Ag15P4S16Cl3 (I-43d): theory against experiment

Lattice constant a: calculated: HSE06 hybrid DFT 15.02 Å | experiment: 14.838 Å (diffraction)
Volume: calculated: DFT (PBEsol) 20.87 Å³/atom; r²SCAN+D3(BJ) 21.37 Å³/atom; r2SCAN meta-GGA 21.84 Å³/atom; HSE06 hybrid DFT 22.28 Å³/atom; PET-OMAD-S (machine-learned potential) 20.86 Å³/atom | experiment: 21.49 Å³/atom (diffraction)